DFT results

## monoclinic LaSb3Te6 (P21/m, No. 11)
HSE06, with r2SCAN's spin-orbit correction results
computed band-gap energy (Eg) in the PV cell: 0.66 eV

## trigonal La3PN5 (P3m1, No. 156)
r2SCAN+rVV10 results
shear modulus G: 36 GPa
elastic modulus: 97 GPa

## triclinic KSb2Se4 (P-1, No. 2)
r2SCAN results
mass density: 4.58 g/cm3
energy relative to competing phases: 1 meV/atom
cohesive energy (E_coh): 2.87 eV per atom

## tetragonal Rb3Au2Br (P4/mmm, No. 123)
r2SCAN results
magnetization M: 0.00 μB/atom

## tetragonal HfTe (P4/nmm, No. 129)
rev-vdW-DF2 results
enthalpy of formation: -0.69 eV per atom

## tetragonal CrNbO4 (I41md, No. 109)
r2SCAN+U results
computed energy band gap: 2.27 eV
experimental value: CrNbO4 (alloy, P42/mnm): band gap = 2.39 eV (UV-vis diffuse reflectance)

## triclinic Fe15O16 (P-1, No. 2)
r2SCAN+U results
enthalpy of formation: -1.46 eV per atom

## orthorhombic TiIrGe (Ima2, No. 46)
r2SCAN results
enthalpy of formation: -0.77 eV per atom

## orthorhombic Ti5ON4(001) surface (Immm, No. 71)
r2SCAN results
work function: 2.23 eV

## monoclinic Fe8Co2Ga(110) surface (C2/m, No. 12)
r2SCAN results
surface energy: 2.49 J m-2

## monoclinic Mg5Si2O8F2 (P21/c, No. 14)
HSE06 results
computed minimum vertical gap between the valence and conduction bands: 7.02 eV

## V6O13 (C2/m)
HSE06 results
remark: the magnetic order is undecided
largest site-resolved magnetic moment: 0.82 μ_B
magnetic polarization J: 0.22 T
ferromagnetic stabilization energy relative to the lowest competing magnetic order: 0.0 meV per magnetic atom

## β-SbO2 (C2/c, No. 15)
r2SCANh results
enthalpy of formation: -1.49 eV per atom
experimental value: SbO2 (cervantite, Pna21): formation enthalpy = -1.568 eV/atom (298.15 K)

## orthorhombic KSrP (Pnma, No. 62)
r2SCAN results
bulk modulus B0: 27 GPa

## cubic Sr3ScAu4 (Im-3m, No. 229)
r2SCAN results
mass density: 9.12 g/cm3
energy relative to competing phases: 145 meV/atom
cohesive energy (E_coh): 3.56 eV per atom
density of states at the Fermi energy: 0.71 per eV per atom

## monoclinic Co5Ir3(221) surface (C2/c, No. 15)
r2SCAN results
work function: 4.98 eV